| Compound | Symmetry | Functional | Result | measured |
|---|---|---|---|---|
| VNiSb | #194 | r2SCAN | mass per unit volume 8.42 g/cm^3; formation energy ΔEcp relative to the most competing phases 74 meV per atom; cohesive energy Ec 4.14 eV/atom; D(EF) 0.91 per eV per atom | - |
| Ba2HoTaO6 | #87 | r²SCAN, of the electrons alone, at long wavelengths | refractive index n 2.068; optical anisotropy Δn 0.007 | - |
| SrAl2Si2 | #164 | r2SCAN | highest zone-centre vibrational wavenumber excluding the longitudinal-optical (LO) shift 371 1/cm; lowest optic-mode frequency ω_opt,min 112 1/cm; Sr vibrational wavenumber (in phase with its own images) 109 1/cm | - |
| SrAu | #63 | r2SCAN | mean atomic volume 29 Å3/atom | SrAu (P21/m): volume 29.10 Å³/atom (diffraction) |
| CuSeCN | #186 | HSE06 | calculated direct band gap 3.13 eV | - |
| GdMgOsH6 | #216 | r2SCAN | mass per unit volume 7.37 g/cm^3; formation energy ΔEcp relative to the most competing phases 85 meV per atom; cohesive energy Ec 3.51 eV/atom; D(EF) 0.45 per eV per atom | - |
| NaMg2InS4 | #65 | r2SCAN | ion-clamped dielectric constant (r²SCAN) 5.16 | - |
| Sc3ZrCu4 | #229 | r2SCAN | mean atomic volume 17 Å3/atom | - |